With DFT-PBEsol, we obtain for WHfMoO6 in P1, No. 1 (remark: not the ground state) a ΔH$_{f}$ of -1.99 eV/atom.

Calculations on fluorite-type platinum dialuminide with OFR2 yield a ΔH$_{f}$ of -0.92 eV/atom. Experimentally, it has a formation enthalpy of -252 kJ/mol (quoted from the de Boer and Pretorius compilations).

Calculations on Rb$_{5}$NaSOTe in P4mm, #99 with DFT-HSE06 yield a ΔH$_{f}$ of -1.00 eV/atom.

Calculations on Sr$_{2}$OS in R$\bar{3}$m, #166 with MS1 yield a ΔH$_{f}$ of -2.46 eV/atom.

With WC, we obtain for In2Al3Sb5 in I-4m2 (remark: doubtful: it includes the strain energy of another functional's geometry) a ΔH$_{f}$ of -0.10 eV/atom.

Calculations on TaAu$_{5}$ in P4/mmm, #123 with r²SCAN+SOC yield a ΔH$_{f}$ of -0.06 eV/atom.

With r²SCAN+rVV10, we obtain for HfZr$_{3}$N$_{2}$ in Amm2, #38 a ΔH$_{f}$ of -1.43 eV/atom.

Calculations on Ti3SeO5 in P31m with SevenNet-0+D3(BJ) (machine-learned potential) yield a ΔH$_{f}$ of -2.60 eV/atom.

Calculations on V$_{4}$GeTe$_{8}$ in F$\bar{4}$3m, #216 with DFT (LDA) (remark: doubtful: it includes the strain energy of another functional's geometry) yield a ΔH$_{f}$ of -0.27 eV/atom.

Calculations on NiCuAs in P4/nmm, #129 with GAM yield a ΔH$_{f}$ of -0.05 eV/atom.

Calculations on Ti$_{2}$Pt$_{2}$S$_{6}$TeSe in Cm, #8 with HSE06+D3(BJ) yield a ΔH$_{f}$ of -0.95 eV/atom.

Calculations on Au$_{3}$Cu$_{5}$ in Cmmm, #65 with PET-MAD-S 1.6 (machine-learned potential) yield a ΔH$_{f}$ of -0.03 eV/atom.

Calculations on LiSrCuF$_{6}$ in P312, #149 with DFT (LDA) yield a ΔH$_{f}$ of -2.98 eV/atom.

With DFT-r2SCAN, we obtain for BaRhAl$_{2}$ in R$\bar{3}$m, #166 a ΔH$_{f}$ of -0.61 eV/atom.

With DFT-r2SCAN, we obtain for NaCuC$_{2}$ in P4/mmm, #123 a ΔH$_{f}$ of 0.23 eV/atom.

With DFT (LDA), we obtain for IrPTe in P2$_{1}$3, #198 a ΔH$_{f}$ of -0.59 eV/atom.